Computed values

At the DFT (r2SCAN) level, BeP2O6 [P43212] shows a volume of 11.7 Å³ per atom. When BeP2O6 (P21/c) is measured, the volume is 11.51 Å³/atom (diffraction).

At the DFT (r2SCAN) level, monoclinic BiO2 (bismuth oxide) [C2/c, #15] shows a volume of 14.3 Å³ per atom. When it is measured, the volume is 13.98 Å³/atom (diffraction).